Au2ZnO4 [Fd-3m] was studied in LDA (remark: doubtful: a missing or small moment may come from starting with too little spin, or none), where its density of states within about 0.4 eV of the Fermi level equals 1.067 states/eV per atom. monoclinic CuInW₂Se₈ [C2/c, No. 15] was studied in vdW-DF2, where its density of states within about 0.4 eV of the Fermi level equals 0.434 states/eV per atom. Within PBEsol, cubic UTl₃ [Pm-3m, No. 221] is found to have a density of states within about 0.4 eV of the Fermi level of 1.622 states/eV per atom and a largest spin moment on one atom of 2.548 μB. In experiments on it, the ordered moment is 1.6 μB (AuCu3 type, for U, 4.2 K, neutron diffraction). rhombohedral SnSi₆C₂Ge₅ [R3m, No. 160] (under 1.5 GPa) was studied in GFN1-xTB (tight binding), where its density of states within about 0.4 eV of the Fermi level equals 0.112 states/eV per atom. Within LDA, cubic RuFeCoGa [F-43m, No. 216] is found to have a density of states within about 0.4 eV of the Fermi level of 0.819 states/eV per atom, a spin polarisation near the Fermi level of 17.67 % and a largest spin moment on one atom of 2.753 μB. tetragonal TaV₂Nb₂Si₁₀ [I4/mmm, No. 139] was studied in LDA, where its density of states within about 0.4 eV of the Fermi level equals 0.384 states/eV per atom. Within SOGGA, tetragonal TaRuCoGa [P4/nmm, No. 129] is found to have a density of states within about 0.4 eV of the Fermi level of 0.492 states/eV per atom. orthorhombic SrMnNiGe₂ [F222, No. 22] (ordered variant in F222) was studied in r²SCAN, where its density of states within about 0.4 eV of the Fermi level equals 0.519 states/eV per atom, its spin polarisation near the Fermi level equals 6.95 %, its largest spin moment on one atom equals 3.867 μB and its energy relative to the I-4m2 order equals 17.41 meV/atom. hexagonal Mg₁₂Zn₂In₃Ga [P-6, No. 174] (biaxially strained by +3% in the (10-10) plane) was studied in LAK, where its density of states within about 0.4 eV of the Fermi level equals 0.365 states/eV per atom. trigonal Ca₃FeNb₂O₉ [P-3m1, No. 164] (under 12 GPa) was studied in r²SCAN, where its density of states within about 0.4 eV of the Fermi level equals 0.131 states/eV per atom, its spin polarisation near the Fermi level equals -91.70 % and its largest spin moment on one atom equals 3.744 μB. monoclinic Sn₂N₃O₁₀ [Cm, No. 8] was studied in r²SCAN, where its density of states within about 0.4 eV of the Fermi level equals 0.221 states/eV per atom. monoclinic La₃Y₃P₂As₄ [C2, No. 5] (+3% axial strain in the [010] direction) was studied in PBEsol, where its density of states within about 0.4 eV of the Fermi level equals 0.167 states/eV per atom, its energy relative to the unstrained cell equals 7.137 meV/atom and its uniaxial stress, positive in tension equals 3.021 GPa. Within PBEsol, monoclinic SnGe₅ [P2₁/m, No. 11] (biaxially strained by +1.5% in the (001) plane) is found to have a density of states within about 0.4 eV of the Fermi level of 0.077 states/eV per atom, an energy relative to the unstrained cell of 4.377 meV/atom and a mean in-plane stress, positive in tension of 1.966 GPa. monoclinic La₈Pd₂Se₂S₃O [C2/m, No. 12] (under 4.5 GPa) was studied in optB88-vdW, where its density of states within about 0.4 eV of the Fermi level equals 0.599 states/eV per atom. Within PBEsol, Sn2Pb13Si [P3m1] is found to have a density of states within about 0.4 eV of the Fermi level of 0.338 states/eV per atom. tetragonal Sr₆AlGaO₂ [I4/mmm, No. 139] was studied in PBEsol, where its density of states within about 0.4 eV of the Fermi level equals 0.705 states/eV per atom. monoclinic Nb₂MoO₈ [C2/m, No. 12] was studied in LDA, where its density of states within about 0.4 eV of the Fermi level equals 0.173 states/eV per atom. trigonal NbPt₄Se₈Te₂ [P3m1, No. 156] (under 0.5 GPa) was studied in rVV10, where its density of states within about 0.4 eV of the Fermi level equals 0.393 states/eV per atom. trigonal HfTi₂Te₆ [P-31m, No. 162] (ordering with P-31m symmetry, 67% of pairs unlike) was studied in HSE06+D3(BJ), where its density of states within about 0.4 eV of the Fermi level equals 0.275 states/eV per atom. Within GAM, trigonal RaIrPtO₆ [P312, No. 149] is found to have a density of states within about 0.4 eV of the Fermi level of 0.357 states/eV per atom, a spin polarisation near the Fermi level of -11.70 % and a largest spin moment on one atom of 1.255 μB. tetragonal Sr₄Ir₄Ga₂PbGe [I4mm, No. 107] was studied in optB88-vdW, where its density of states within about 0.4 eV of the Fermi level equals 0.496 states/eV per atom. cubic ordered Ta₀.₇₅Nb₀.₂₅Al₃ [Im-3m, No. 229] was studied in LAK, where its density of states within about 0.4 eV of the Fermi level equals 0.472 states/eV per atom. Within HSE06, tetragonal Sc₄Hf₂TlIn [P4/mmm, No. 123] (biaxially strained by +1.5% in the (001) plane) is found to have a density of states within about 0.4 eV of the Fermi level of 0.777 states/eV per atom, an energy relative to the unstrained cell of 2.057 meV/atom and a mean in-plane stress, positive in tension of 0.945 GPa. cubic Fe [Fm-3m, No. 225] (parallel spins) was studied in PBEsol+SOC, where its density of states within about 0.4 eV of the Fermi level equals 1.650 states/eV per atom and its largest spin moment on one atom equals 0.003 μB. As measured, Fe (γ (fcc), Fm-3m) has an ordered moment of 0.7 μB (for Fe, approximate, metastable γ-Fe at low temperature). Within rVV10, orthorhombic TaW₃S₄Se₄ [Imm2, No. 44] is found to have a density of states within about 0.4 eV of the Fermi level of 0.308 states/eV per atom. monoclinic Cu₄Ag₂Al₉ [C2/m, No. 12] (-0.75% axial strain in the [010] direction) was studied in AM05, where its density of states within about 0.4 eV of the Fermi level equals 0.317 states/eV per atom. Au7In2Ga2 [C2/m] was studied in PBEsol, where its density of states within about 0.4 eV of the Fermi level equals 0.284 states/eV per atom. Within HSE06, orthorhombic MnAlGe [Pmmn, No. 59] (spiral magnetic structure, 90° turn angle) is found to have a density of states within about 0.4 eV of the Fermi level of 0.366 states/eV per atom and a largest spin moment on one atom of 3.271 μB. In the lab, MnAlGe (P4/nmm) shows an ordered moment of 1.4 μB (powder, for Mn, neutron diffraction). Within LDA (VWN), monoclinic Fe₂PtPd₄Ni₅ [Pm, No. 6] is found to have a density of states within about 0.4 eV of the Fermi level of 1.098 states/eV per atom, a spin polarisation near the Fermi level of -43.72 % and a largest spin moment on one atom of 2.972 μB. trigonal Sn₆N₆TeS₂ [P-31m, No. 162] was studied in AM05, where its density of states within about 0.4 eV of the Fermi level equals 0.240 states/eV per atom. Within PBEsol, lacunar spinel Nb₄GaS₈ (under 8 GPa) is found to have a density of states within about 0.4 eV of the Fermi level of 0.450 states/eV per atom. Within HSE06, BiO2 [P42/mnm] (started as Imma) is found to have a density of states within about 0.4 eV of the Fermi level of 0.266 states/eV per atom.